DFT results

DFT-PBEsol predicts that Ge$_3$Si$_3$N$_8$ (R3, #146) (+3% shear strain between [0001] and [11-20]) has a theoretical smallest direct gap of 3.095 eV.

hybrid DFT (HSE06) predicts that a sheet of Sc2Se2Te has a theoretical smallest direct gap of 2.312 eV.

GW (G0W0@PBE) gives fluorite-type SrCl$_2$ a theoretical smallest direct gap of 8.104 eV. Measurements on it find a band gap of 7.5 eV.

PBE0@PBE gives Ge$_4$SSe$_2$Te (Pm, #6) (-2% uniaxial strain along [100]) a theoretical smallest direct gap of 1.669 eV.

DFT (r2SCAN) gives GeSc$_2$SeTe$_3$ (Imm2, #44) a theoretical smallest direct gap of 0.594 eV.

HSE06+D3(BJ) gives Ga$_2$O$_3$ (C2/c, #15) (on the lattice of Ru2O3) a theoretical smallest direct gap of 3.364 eV. Experimentally, unstrained Ga2O3 (β, C2/m) has a smallest direct gap of 4.9 eV (ARPES).

PBE+D3 gives LiCuS (P6$_3$/mmc, #194) (+3% biaxial strain in the (0001) plane) a theoretical smallest direct gap of 0.685 eV.

B3LYP gives BaPbAsI (Pmm2, #25) a theoretical smallest direct gap of 1.738 eV.

DFT-PBEsol predicts that K$_2$AgSbCl$_6$ (Fm$\bar{3}$m, #225) (at 2 GPa) has a theoretical smallest direct gap of 2.212 eV.

optB86b-vdW gives TiSn$_2$S$_3$Se$_3$ (P3m1, #156) a theoretical smallest direct gap of 0.303 eV.

GW (G0W0@PBE) gives Ge$_2$SSe (Pmn2$_1$, #31) (+1.6% biaxial strain in the (010) plane) a theoretical smallest direct gap of 1.530 eV. In experiments on unstrained Ge2SSe (alloy, Pnma), the smallest direct gap is 1.38 eV (polarised absorption and photoreflectance).

GW (G0W0@LDA) gives wurtzite AlSb (P63mc) a theoretical smallest direct gap of 1.370 eV. Experiment gives AlSb (phase not stated) a smallest direct gap of 2.3 eV (0 K, at zone centre).

hybrid DFT (HSE06) predicts that a free-standing 2D crystal of GeSe (-3% biaxial strain in its plane) (remark: doubtful: the k-points may have missed a band edge, or a crossing of bands) has a theoretical smallest direct gap of 1.036 eV.

mBJ predicts that Pb$_2$TiSnO$_6$ (P4/mmm, #123) (at 9 GPa) has a theoretical smallest direct gap of 2.429 eV.

HSE06@PBE gives a free-standing 2D crystal of BiSbS$_3$ a theoretical smallest direct gap of 1.741 eV.

DFT-PBE predicts that CdZnSn2O6 (R3) (+1.12% shear strain between [1-100] and [0001]) has a theoretical smallest direct gap of 1.430 eV.

DFT-PBEsol gives Cd$_8$S$_4$Te$_3$Se (P3m1, #156) (remark: doubtful: the gap is so narrow that the bands may be crossed or inverted) a theoretical smallest direct gap of 0.062 eV.

DFT-PBE gives CdZnTe$_2$ (P3m1, #156) a theoretical smallest direct gap of 0.619 eV.

DFT-PBEsol predicts that BaAl$_2$HfO$_6$ (Imm2, #44) has a theoretical smallest direct gap of 3.771 eV.

hybrid DFT (HSE06) predicts that CsRbTeI$_6$ (F$\bar{4}$3m, #216) (+1.5% uniaxial strain along [001]) has a theoretical smallest direct gap of 2.187 eV.

DFT-PBEsol predicts that LaPtBi (F$\bar{4}$3m, #216) (on the lattice of LuPtBi) (remark: doubtful: the gap is so narrow that the bands may be crossed or inverted) has a theoretical smallest direct gap of 0.091 eV.

DFT-PBEsol predicts that In$_2$GaAlP$_4$ (R3m, #160) has a theoretical smallest direct gap of 0.904 eV.

HSE06@PBE predicts that Li2GeTeO6 (R3) (-0.5% biaxial strain in the (11-20) plane) has a theoretical smallest direct gap of 3.303 eV. When unstrained Li2GeTeO6 (R3) is measured, the band gap is 4.65 eV (powder, diffuse reflectance).

DFT (r2SCAN) predicts that MgZnO$_2$ (P3m1, #156) (+3.6% biaxial strain in the (0001) plane) has a theoretical smallest direct gap of 2.061 eV. In experiments on MgZnO2 (alloy, P63mc), the band gap is 4.5 eV (film).

DFT (LDA) predicts that zircon-type ScPO4 (I41/amd) (+0.5% biaxial strain in the (001) plane) has a theoretical smallest direct gap of 4.994 eV.

GW (G0W0@PBE) predicts that alpha-quartz BeF2 (P3121) has a theoretical smallest direct gap of 13.14 eV.

DFT-PBE predicts that SnC$_7$ (P$\bar{4}$3m, #215) has a theoretical smallest direct gap of 1.460 eV.

DFT (r2SCAN) predicts that HfZr$_2$TiO$_8$ (P$\bar{4}$m2, #115) (at 4 GPa) has a theoretical smallest direct gap of 2.749 eV.

hybrid DFT (HSE06) predicts that w-BN (P6$_3$mc, #186) has a theoretical smallest direct gap of 9.948 eV. In the lab, BN (hexagonal layered, P63/mmc) shows a smallest direct gap of 6.36 eV (film, 300 K, photocurrent excitation spectroscopy).

DFT-PBEsol gives cubic BaZrO3 (Pm-3m) (started as R3m) a theoretical smallest direct gap of 3.357 eV. In experiments on it, the smallest direct gap is 4.89 eV (cubic perovskite, UV-visible transmittance).

optB88-vdW predicts that ScInGaN$_3$ (Imm2, #44) (+2.4% biaxial strain in the (001) plane) has a theoretical smallest direct gap of 1.326 eV.

RPBE gives Be2InN2Cl (P-6m2) a theoretical smallest direct gap of 0.914 eV.